DFT results

rock-salt NiO, at 10 GPa / PBE (remark: doubtful; without LO-TO splitting) / highest phonon wavenumber at q = 0 (without LO–TO splitting): 380 cm^-1; vs measured: NiO (Fm-3m): highest zone-centre phonon = 399 cm⁻¹ (at room temperature, by infrared reflectivity, on a single crystal)
ZnTeMoO6, free-standing 2D crystal / PBEsol / theoretical minimum direct energy gap: 3.184 eV
TmZrSb in I4/mmm, +3.6% uniaxial strain along [110] / PBEsol / DOS near E_F (about ±0.2 eV): 3.737 states/eV per atom / near-E_F spin polarization: -74.21 % / largest single-site spin moment (m_max): 1.283 μ_B / strain energy per atom: 9.933 meV/atom / applied uniaxial stress (σ > 0 for tension): 3.786 GPa
CaMnBiBr in Pmm2 / PBEsol (remark: not the ground state) / formation energy from the elements: -0.48 eV per atom
Cu6SbAsSe8 in Amm2 / PBEsol / average volume per atom: 21.6 A^3/atom
FePtPdNi in Cmmm, +1.5% biaxial strain in the (001) plane / PET-OMat-S (machine-learned potential) / strain energy per atom: 6.155 meV/atom / mean biaxial stress (tension positive): 4.785 GPa
MoReS4 in P-6m2, at 2 GPa / LDA / net magnetization: 0.00 μ_B/atom
Li2AgCl3 in Immm, +1.6% biaxial strain in the (100) plane / PBEsol / a-axis lattice constant: 3.616 angstrom / b: 5.321 angstrom / lattice parameter c: 11.37 angstrom / calculated density: 3.464 g/cm3 / average distance from each atom to its closest neighbor: 2.553 angstrom / minimum first-shell distance around Li: 2.509 angstrom
Rb2Sn2O3 in R-3m, on the lattice of K2Sn2O3 / PBE (remark: without LO-TO splitting) / highest phonon wavenumber at q = 0 (without LO–TO splitting): 664 cm^-1
ordered Rb0.5K0.5DyS2 in C2/m, -3% biaxial strain in the (001) plane / PBE / first-shell K bond distance (max.): 3.247 angstrom / strain component in the direction normal to (001): 1.663 %
YAl3 in Fm-3m / rev-vdW-DF2 / lowest optical-branch frequency at the BZ center (negative for an imaginary mode): 143.0 cm^-1
K2NiF6 in Fm-3m, on the lattice of Rb2NiF6 / PBEsol / theoretical minimum direct energy gap: 1.605 eV
ordered InP0.8As0.2 in R3m / MACE-MPA-0 (machine-learned potential) / average volume per atom: 27.3 A^3/atom
Y2Ni8GaAl in Cmmm / PBE (remark: doubtful: it includes the strain energy of another functional's geometry) / formation energy from the elements: -0.50 eV per atom
Ru2SiO in P-6m2 / LDA / DOS near E_F (about ±0.2 eV): 0.955 states/eV per atom
Pd6Ge2Si in P-6, -2.4% biaxial strain in the (0001) plane / PET-MAD-S 1.6 (machine-learned potential) / strain energy per atom: 5.459 meV/atom / mean biaxial stress (tension positive): -2.636 GPa
Ge5HfN8 in I-4 / PBE (remark: doubtful) / direction-averaged hole mass m_h (harmonic mean): 1.068 m_e
TlCu2Br3 in Cmcm / r2SCAN / theoretical energy band gap: 2.11 eV
Al2O3 in R3m, -0.75% uniaxial strain along [11-20] / PET-MAD-S 1.6 (machine-learned potential) / strain energy per atom: 0.448 meV/atom / applied uniaxial stress (σ > 0 for tension): -2.038 GPa
Na2ScBiSb in P4/nmm, at 0.5 GPa / LDA / DOS near E_F (about ±0.2 eV): 0.822 states/eV per atom
TlAg2I3 in Cmcm / PBEsol / formation energy from the elements: -0.47 eV per atom
KLaTi2O6 in Amm2 / PBEsol / a-axis lattice constant: 7.797 angstrom / b: 5.494 angstrom / lattice parameter c: 5.495 angstrom / calculated density: 5.216 g/cm3 / average distance from each atom to its closest neighbor: 2.076 angstrom
HfZrN2 in P-6m2 / PW91 / average volume per atom: 12.0 A^3/atom
CuAlW2O8 in C2/c / B3LYP / theoretical energy band gap: 2.14 eV